Calculated properties

## PdGe (P63/mmc), started as wurtzite
SCAN results
remark: doubtful
DOS near EF (about ±0.2 eV): 0.575 states/eV per atom
avg. Fermi velocity vF: 6.601 10⁵ m/s

## ZnCdMg2O4 (No. 123)
DFT (LDA) results
E_f: -2.2 eV per atom

## ordered Mg0.5Zn0.5O (No. 156), ε = -2.4% along [11-20], all other strain components zero
HSE06@PBE results
calculated smallest direct gap: 3.494 eV
expt.: Mg0.5Zn0.5O (alloy, P63mc): band gap 4.5 eV (film)

## Ti2PbSrO6 (No. 99)
DFT-PBE results
remark: doubtful
effective mass of electrons: 0.73 mₑ

## ordered Sn0.2Si0.8C (No. 160)
DFT-PBE results
volume: 12 A^3/atom

## Sc2AlN3 (C2/m)
DFT-HSE06 results
calculated VBM–CBM gap: 1.6 eV

## MoNbTe4, two-dimensional structure
DFT-PBEsol results
mean nearest-neighbour (NN) spacing: 2.722 Å
vertical height h between the lowest and highest atoms: 3.812 Å
a-axis length: 3.524 Å
lattice parameter b: 6.088 Å
Te-site bond length averaged over the 3 nearest neighbours: 2.744 Å

## Zn7MgS6Se2 (No. 156)
DFT-r2SCAN results
E_f: -1.0 eV per atom

## TiBiO3 (No. 160), keeping the BiAlO3 lattice
DFT-PBE results
mean nearest-neighbour (NN) spacing: 2.087 Å
Ti-site bond length averaged over the 6 nearest neighbours: 1.932 Å

## rock-salt RbI (No. 225)
DFT-PBEsol results
calculated VBM–CBM gap: 3.6 eV
expt.: band gap 6.1 eV (rocksalt)

## GaAs (No. 194), at 4 GPa
SCAN results
DOS at the Fermi level: 0.365 states/eV per atom
avg. Fermi velocity vF: 9.117 10⁵ m/s

## BaNiS2 (P4/nmm), -1% uniaxial strain along [110]
DFT-PBEsol results
average transverse strain: 0.187 %